| formula | space group | system | experimental value | theory | modulus of rigidity (G) [GPa] | elastic modulus (E) [GPa] |
|---|---|---|---|---|---|---|
| ε-iron monosilicide | #198 | no spin | FeSi (P213): shear modulus 116.5 GPa (ultrasonic interferometry with synchrotron X-rays), Young's modulus 312 GPa (polycrystal, 273 K, flexural resonance) | DFT (r2SCAN) | 168 | 410 |
| Dy4Sb3Se | Cmmm | - | - | DFT (r2SCAN) | 44 | 110 |
| hexagonal ScTlS$_{2}$ | #194 | - | - | DFT (r2SCAN) | 31 | 79 |
| tetragonal SnHgNa$_{2}$S$_{4}$ | #82 | - | - | r2SCAN+rVV10 | 7 | 18 |
| orthorhombic Zr$_{6}$ZnN$_{4}$ | #63 | - | - | DFT (r2SCAN) | 110 | 277 |
| Sc3AlO6 | R-3 | - | - | DFT (r2SCAN) | 95 | 246 |
| orthorhombic ZrGd$_{2}$O$_{5}$ | #62 | - | - | DFT (r2SCAN) | 72 | 188 |
| Sc3SbSe2 | Immm | - | - | DFT (r2SCAN) | 46 | 116 |
| monoclinic MoVTi$_{3}$ | #11 | - | - | DFT (r2SCAN) | 52 | 138 |
| tetragonal BeCu$_{2}$SiSe$_{4}$ | #121 | - | - | DFT (r2SCAN) | 36 | 94 |
| tetragonal Co$_{4}$Fe$_{5}$ | #139 | - | - | DFT (r2SCAN) | 112 | 282 |
| zircon-type scandium orthovanadate | #141 | - | - | r2SCAN+rVV10 | 50 | 138 |